First-principles data

With SevenNet-0 (machine-learned potential), we obtain for N2ScY (P3m1) a polycrystalline shear modulus in the Voigt-Reuss-Hill approximation of 48.55 GPa, a polycrystalline Young's modulus (Hill) of 128.9 GPa, an elastic stiffness constant C11 of 183.9 GPa, an elastic stiffness constant C12 of 134.6 GPa, an elastic stiffness constant C13 of 79.26 GPa and an elastic stiffness constant C33 of 179.2 GPa.

Calculations on O2SnZn (P4mm) with PBE+D3 (remark: doubtful: the cell is unstable against strain in DFT) yield a polycrystalline shear modulus in the Voigt-Reuss-Hill approximation of 11.26 GPa, a polycrystalline Young's modulus (Hill) of 31.20 GPa, an elastic stiffness constant C11 of 99.14 GPa, an elastic stiffness constant C12 of 91.54 GPa, an elastic stiffness constant C13 of 23.95 GPa and an elastic stiffness constant C33 of 35.30 GPa.

In the lab, SrTiO3 (Pm-3m) shows a shear modulus of 116.78 GPa (perovskite, 298 K, Hill average of single-crystal elastic constants, ultrasonic pulse), a Young's modulus of 285 GPa, a C11 of 317.6 GPa (cubic perovskite, single crystal, 295 K), a C12 of 102.7 GPa (single crystal, 300 K) and a C44 of 124 GPa (cubic perovskite, 298 K). Calculations on tausonite (strontium titanate) with DFT-PBE yield a polycrystalline shear modulus in the Voigt-Reuss-Hill approximation of 108.8 GPa, a polycrystalline Young's modulus (Hill) of 268.5 GPa, an elastic stiffness constant C11 of 312.1 GPa, an elastic stiffness constant C12 of 96.85 GPa and an elastic stiffness constant C44 of 109.5 GPa.

Calculations on Be3SSe3Zn (R3m) with PET-OMat-S (machine-learned potential) yield a polycrystalline shear modulus in the Voigt-Reuss-Hill approximation of 45.28 GPa, a polycrystalline Young's modulus (Hill) of 112.4 GPa, an elastic stiffness constant C11 of 139.0 GPa, an elastic stiffness constant C12 of 41.45 GPa, an elastic stiffness constant C13 of 35.66 GPa and an elastic stiffness constant C33 of 148.4 GPa.

With PET-MAD-S 1.6 (machine-learned potential), we obtain for Cu7MgS6Se2 (P3m1) a polycrystalline shear modulus in the Voigt-Reuss-Hill approximation of 18.84 GPa, a polycrystalline Young's modulus (Hill) of 52.53 GPa, an elastic stiffness constant C11 of 111.5 GPa, an elastic stiffness constant C12 of 71.51 GPa, an elastic stiffness constant C13 of 64.05 GPa and an elastic stiffness constant C33 of 121.8 GPa.

With DFT-PBE, we obtain for AlN6Sc4Y (C2/m) a polycrystalline shear modulus in the Voigt-Reuss-Hill approximation of 134.3 GPa, a polycrystalline Young's modulus (Hill) of 325.8 GPa, a Voigt-Reuss-Hill Poisson ratio ν_VRH of 0.213, a polycrystalline longitudinal sound velocity of 9.026 km/s and a transverse acoustic velocity vT in polycrystalline form of 5.451 km/s.

With MACE-MPA-0 (machine-learned potential), we obtain for Li2O7PbTa2 (I4/mmm) a polycrystalline shear modulus in the Voigt-Reuss-Hill approximation of 69.26 GPa, a polycrystalline Young's modulus (Hill) of 172.8 GPa, an elastic stiffness constant C11 of 282.5 GPa, an elastic stiffness constant C12 of 104.2 GPa, an elastic stiffness constant C13 of 72.44 GPa and an elastic stiffness constant C33 of 105.6 GPa.

With PET-OMat-S (machine-learned potential), we obtain for Cd3HgS3Se (P3m1) a polycrystalline shear modulus in the Voigt-Reuss-Hill approximation of 16.58 GPa, a polycrystalline Young's modulus (Hill) of 44.80 GPa, an elastic stiffness constant C11 of 73.25 GPa, an elastic stiffness constant C12 of 41.49 GPa, an elastic stiffness constant C13 of 35.54 GPa and an elastic stiffness constant C33 of 80.27 GPa.

Calculations on AuCu2RhZn4 (Pmmm) with SevenNet-l3i5 (machine-learned potential) yield a polycrystalline shear modulus in the Voigt-Reuss-Hill approximation of 27.92 GPa and a polycrystalline Young's modulus (Hill) of 78.17 GPa.

Calculations on Ni3Pd (P63/mmc) with MEAM (force field) yield a polycrystalline shear modulus in the Voigt-Reuss-Hill approximation of 77.66 GPa, a polycrystalline Young's modulus (Hill) of 204.6 GPa, an E − E(Fm-3m) of -145.6 meV atom⁻¹, a Voigt-Reuss-Hill Poisson ratio ν_VRH of 0.317, a polycrystalline longitudinal sound velocity of 5.466 km/s and a transverse acoustic velocity vT in polycrystalline form of 2.828 km/s.

With MACE-MPA-0 (machine-learned potential), we obtain for AlCu2InO4 (P2/m) a polycrystalline shear modulus in the Voigt-Reuss-Hill approximation of 52.22 GPa and a polycrystalline Young's modulus (Hill) of 139.2 GPa.

With DFT (LDA), we obtain for indium sulfide (R-3m) (on the lattice of Sb2S3) a polycrystalline shear modulus in the Voigt-Reuss-Hill approximation of 17.25 GPa, a polycrystalline Young's modulus (Hill) of 41.10 GPa, an elastic stiffness constant C11 of 96.78 GPa, an elastic stiffness constant C12 of 32.59 GPa and an elastic stiffness constant C13 of 7.05 GPa.

Experiment gives TiO2 (phase not stated) a shear modulus of 111.5 GPa (ceramic, pore-free) and a Young's modulus of 284.2 GPa (ceramic, pore-free). Experiment gives TiO2 (rutile, P42/mnm) a Poisson's ratio of 0.29, a longitudinal speed of sound of 9400 m/s (average value) and a transverse speed of sound of 5.04 km/s. Experiment gives TiO2 (tetragonal) a Debye temperature of 758 K (4 K). Calculations on TiO2 (Fd-3m) with DFT-PBE yield a polycrystalline shear modulus in the Voigt-Reuss-Hill approximation of 17.23 GPa, a polycrystalline Young's modulus (Hill) of 48.62 GPa, a Voigt-Reuss-Hill Poisson ratio ν_VRH of 0.410, a polycrystalline longitudinal sound velocity of 7.967 km/s, a transverse acoustic velocity vT in polycrystalline form of 3.105 km/s and a Debye temperature derived from elastic moduli of 359.7 K.

With PET-OMat-S (machine-learned potential), we obtain for Si2Sn2Sr (P-3m1) a polycrystalline shear modulus in the Voigt-Reuss-Hill approximation of 21.37 GPa, a polycrystalline Young's modulus (Hill) of 54.83 GPa, an elastic stiffness constant C11 of 72.96 GPa, an elastic stiffness constant C12 of 47.64 GPa, an elastic stiffness constant C13 of 20.02 GPa and an elastic stiffness constant C33 of 65.04 GPa.

Calculations on octalithium stannate (P6_3cm) with DFT (r2SCAN) yield a polycrystalline shear modulus in the Voigt-Reuss-Hill approximation of 46.36 GPa, a polycrystalline Young's modulus (Hill) of 115.6 GPa, an elastic stiffness constant C11 of 132.3 GPa, an elastic stiffness constant C12 of 56.03 GPa and an elastic stiffness constant C13 of 44.04 GPa.

In experiments on TiN (Fm-3m), the shear modulus is 176.2 GPa, the Young's modulus is 450 GPa (298 K), the C11 is 625 GPa (cubic), the C12 is 165 GPa (cubic) and the C44 is 163 GPa (cubic). Calculations on rock salt titanium nitride with GFN1-xTB (tight binding) yield a polycrystalline shear modulus in the Voigt-Reuss-Hill approximation of 101.3 GPa, a polycrystalline Young's modulus (Hill) of 265.6 GPa, an elastic stiffness constant C11 of 369.1 GPa, an elastic stiffness constant C12 of 167.2 GPa and an elastic stiffness constant C44 of 101.5 GPa.

With revPBE, we obtain for CsCl-type ruthenium monosilicide a polycrystalline shear modulus in the Voigt-Reuss-Hill approximation of 96.00 GPa, a polycrystalline Young's modulus (Hill) of 253.5 GPa and an E − E(P213) of 8.42 meV atom⁻¹.

With MACE-MPA-0 (machine-learned potential), we obtain for NbO4Ti (R-3m) a polycrystalline shear modulus in the Voigt-Reuss-Hill approximation of 61.22 GPa, a polycrystalline Young's modulus (Hill) of 169.0 GPa, an elastic stiffness constant C11 of 316.0 GPa, an elastic stiffness constant C12 of 162.2 GPa, an elastic stiffness constant C13 of 223.6 GPa and an elastic stiffness constant C33 of 269.8 GPa.

With rigid-ion Morse (force field), we obtain for O6SnSr2Zr (Amm2) (remark: doubtful) a polycrystalline shear modulus in the Voigt-Reuss-Hill approximation of 97.39 GPa, a polycrystalline Young's modulus (Hill) of 244.9 GPa, a Voigt-Reuss-Hill Poisson ratio ν_VRH of 0.257, a polycrystalline longitudinal sound velocity of 7.216 km/s, a transverse acoustic velocity vT in polycrystalline form of 4.124 km/s and a Debye temperature derived from elastic moduli of 566.7 K.

With PET-OMAD-S (machine-learned potential), we obtain for AlNb6P (Pm-3) a polycrystalline shear modulus in the Voigt-Reuss-Hill approximation of 65.06 GPa, a polycrystalline Young's modulus (Hill) of 171.2 GPa, an elastic stiffness constant C11 of 266.8 GPa, an elastic stiffness constant C12 of 98.73 GPa, an elastic stiffness constant C44 of 54.77 GPa and a Voigt-Reuss-Hill Poisson ratio ν_VRH of 0.316.

When AgBr (Fm-3m) is measured, the Young's modulus is 25.3 GPa. When AgBr (rocksalt, Fm-3m) is measured, the shear modulus is 9 GPa. With GFN1-xTB (tight binding), we obtain for wurtzite silver bromide a polycrystalline shear modulus in the Voigt-Reuss-Hill approximation of 5.71 GPa, a polycrystalline Young's modulus (Hill) of 16.30 GPa, an elastic stiffness constant C11 of 44.48 GPa, an elastic stiffness constant C12 of 33.63 GPa and an elastic stiffness constant C13 of 32.42 GPa.

Calculations on C2N2Ti3V (R-3m) with PET-OMAD-S (machine-learned potential) yield a polycrystalline shear modulus in the Voigt-Reuss-Hill approximation of 172.7 GPa, a polycrystalline Young's modulus (Hill) of 428.0 GPa, an elastic stiffness constant C11 of 493.6 GPa, an elastic stiffness constant C12 of 147.8 GPa, an elastic stiffness constant C13 of 180.3 GPa and an elastic stiffness constant C33 of 459.7 GPa.

Calculations on ordered GaP0.5Sb0.5 (P-4m2) with optB88-vdW yield a polycrystalline shear modulus in the Voigt-Reuss-Hill approximation of 34.33 GPa, a polycrystalline Young's modulus (Hill) of 84.64 GPa, an elastic stiffness constant C11 of 105.1 GPa, an elastic stiffness constant C12 of 18.09 GPa, an elastic stiffness constant C13 of 35.52 GPa and an elastic stiffness constant C33 of 86.45 GPa.

Calculations on BePb2SrTi (P4/nmm) with PET-OMat-S (machine-learned potential) yield a polycrystalline shear modulus in the Voigt-Reuss-Hill approximation of 21.74 GPa, a polycrystalline Young's modulus (Hill) of 56.98 GPa, an elastic stiffness constant C11 of 67.59 GPa, an elastic stiffness constant C12 of 48.72 GPa, an elastic stiffness constant C13 of 32.97 GPa and an elastic stiffness constant C33 of 86.54 GPa.